Computed values

LDA predicts that Hg2 Mg1 S3 [Imm2] has a volume of 23.9 Å3/atom. MACE-MPA-0 (machine-learned potential) predicts that the point defect V_O× in Ca1 Cu7 O12 [Im3̄] (40-atom cell, chemical potentials of the pure elements) has a formation enthalpy of 0.70 eV. HSE06+D3(BJ) gives ordered HfNbSe₁.₅S₀.₅Te₂ [P1] (remark: doubtful: it includes the strain energy of another functional's geometry) an energy of mixing ΔE_mix (reference states: HfNbSe₂Te₂ and HfNbS₂Te₂, both in space group Cm) of 5.105 meV atom⁻¹. PBEsol gives In1 Ni6 Sc8 Sn1 [P2/m] an isotropic aggregate VS of 2.530 km/s and a Debye temperature ΘD from the average sound velocity of 330.1 K. r2SCAN gives the (100) surface of SnGe2Si2 [C2/m] (10.1 Å film, hydrogen-capped) an ionization energy of 4.67 eV. PBEsol gives Ga2 Mn1 Ni5 [Fmmm] a total magnetic moment per atom of 0.50 μ_B/atom. PBEsol gives InGaO2 [R-3m] a volume of 12.6 Å3/atom. HSE06 predicts that the (101) surface plane of Cr1 N1 Nb1 [P4/nmm] (8.3 Å thick film) (remark: doubtful: it includes the strain energy of another functional's geometry) has an E_surf of 3.81 J/m^2. HSE06 gives SrCu2Se2 [P-3m1] a volume of 21.4 Å3/atom. HSE06 predicts that the point defect Pt_Cd in Sr2PbO4-type Cd₂SnO₄ (1 in every 8 substituted) (remark: doubtful: it includes the strain energy of another functional's geometry) has a substitutional energy of 2.07 eV. HSE06+D3 predicts that a sheet of FeC6Sn2N6 [P-3] (2 layers) (remark: doubtful: the cell isn't fully relaxed) has an electron affinity χ of 1.41 eV. r2SCAN predicts that RbTlLiMnH6 [P3m1] has an isotropic aggregate VS of 1.194 km/s and a Debye temperature ΘD from the average sound velocity of 167.0 K. PBEsol gives the point defect V_As× (5-fold site) in As2 Np1 [P4/nmm] (Np-rich limit, 24-atom supercell) a formation enthalpy of 1.72 eV. As measured, O6 Sr1 V2 (Pnma) has a volume of 12.49 Å³/atom (diffraction). SevenNet-l3i5 (machine-learned potential) predicts that O6 Sr1 V2 [C2/m] has a volume of 13.6 Å3/atom. r2SCAN predicts that the point defect Ag_Pt in Fe1 Ni9 Pt2 [P4/mmm] (1 in every 8 substituted) has a cell length a of 3.598 Å, a c of 10.73 Å, an average distance from the impurity site to the 12 nearest atoms of 2.587 Å and a ΔV/V (per-atom volumes) of 0.212 %. HISS gives the point defect S_Se× (site 6 of 6) in a sheet of ordered PtS₀.₅Se₁.₅ (supercell of 36 atoms) a calculated largest gap near EF of 2.378 eV and a calculated electronic gap between occupied and empty levels of 2.378 eV. HSE06 predicts that Sc2MoGa5 [I4mm] has a calculated energy band gap of 0.00 eV. PET-MAD-S 1.6 (machine-learned potential) predicts that Au3 Sc3 Sn2 Zn1 [Amm2] has a Voigt–Reuss–Hill shear modulus of 25.15 GPa, a Hill Young's modulus EH of 69.15 GPa, a highest phonon frequency at q = 0 for the cell used in the calculation of 219.3 1/cm, a Voigt-Reuss-Hill Poisson ratio ν_VRH of 0.375, a polycrystalline longitudinal elastic wave velocity vl of 3.628 km/s and an isotropic aggregate VS of 1.624 km/s. PBEsol gives the point defect V_Cu× (next to 2 Ag, 8 Cu and 2 Ir) in Ag1 Cu6 Ir1 [P4/mmm] (supercell of 32 atoms) a density of states N(E) averaged over approximately EF ± 0.4 eV of 0.636 states/eV per atom. r2SCAN predicts that the (311) surface plane of Ir1 Sn2 [Fm3̄m] (3.8 Å thick film) has an average nearest-neighbour interatomic distance of 2.567 Å, an extent of the slab's atomic coordinates along the surface normal of 3.265 Å and a minimum nearest-neighbour distance of 2.567 Å. Measurements on Co1 Si1 (P213) find a density of 6.56 g/cm³ (300 K). r2SCAN gives Co1 Si1 [C2/m] a crystallographic density Dx of 6.268 g/cm^3, an average nearest-neighbour interatomic distance of 2.307 Å, a cell length a of 10.88 Å, a b lattice parameter of 3.634 Å, a c of 4.764 Å and a β angle of the conventional unit cell of 101.6 °. r2SCAN+D3(BJ) gives a neutral Se-on-Te antisite (site 1 of 2) in InGa3TeSe3 [P1] (32-atom cell) an average outward displacement of the defect's nearest neighbors of -0.058 Å and a greatest distance moved by any host atom of 0.087 Å. r2SCAN predicts that the point defect Mo_Rh× in Mo1 Rh1 Ru1 W1 [Pmmm] (32-atom cell, chemical potentials of the pure elements) has a formation enthalpy of 1.64 eV. PBEsol gives MgLaNi2Si2 [C2/m] a density of states N(E) averaged over approximately EF ± 0.4 eV of 0.605 states/eV per atom.